First-principles data

CaCl2(100) [Pnnm] on a CsPbF3(100) [Pm-3m] substrate by r²SCAN+rVV10 with HSE06 band edges (remark: this method missed its lab check) -> CBO (CaCl2 − CsPbF3) -0.38 eV
amorphous Sc0.9Ca0.1O1.45 on 4H-SiC by r2SCAN (remark: a learned potential made the glass) -> gate insulator density ρ_ins 3.624 g/cc, optical dielectric constant of the insulator 4.092
Nb2NiIr in P4/mmm by r2SCAN -> asymmetry parameter of the electric field gradient at Nb 0.18
Na3MnH6 in Fm-3m by r2SCAN -> volume 10.7 Å³ per atom
MoSeS on Bi2Se3 by r²SCAN+rVV10 with HSE06 band edges -> CBO (MoSeS − Bi2Se3) 1.116 eV
Pt2AuZn6 in Immm, 197Au Mössbauer spectrum by r2SCAN -> nuclear quadrupole splitting of Au 1.46 mm/s, electric field gradient Vzz at Au 13.8 ×10²¹ V/m², asymmetry parameter of the electric field gradient at Au 0.03
Zr3N4 in Pnma by HSE06 with spin–orbit coupling -> intrinsic carrier concentration ni at T = 900 K 9.4e+14 cm⁻³
LaCuMg2S4 in Cmcm, p-type carriers by HSE06 with spin–orbit coupling -> thermopower S with 1e+21 carriers/cm³ at 300 K 48 μV K⁻¹
SrAg(CO3)2 in C2/c by r²SCAN shifted to the HSE06 gap -> refractive index at a wavelength of 589 nm 1.45
ordered Hf0.5Zr0.5O2 in Cmmm, W replacing Zr (W_Zr) by r²SCAN with HSE06 band edges (remark: further charges may be stable) -> zero-phonon line energy E_ZPL for capture of a hole by the defect with charge +1 3.21 eV, dFC (hole capture, initial charge state +1) 1.13 eV, avg. phonon energy (h⁺ capture at q = +1) 80 meV, luminescence band maximum for radiative capture of a hole by the defect with charge +1 2.08 eV, spectral width of the emission at T = 300 K (h⁺ capture, initial q = +1) 0.74 eV
InSb2S4Cl in C2/m by revTPSS -> cell parameter a 20.192 Å, b lattice parameter 3.851 Å, c-axis length 11.718 Å, β angle 119.36 °; vs measured: a = 19.877, b = 3.852, c = 11.484 Å (293 K, X-ray diffraction, on the paper's own axes)
CsEuI2Cl in P4/mbm by r²SCAN+U -> Weiss temperature θW -12 K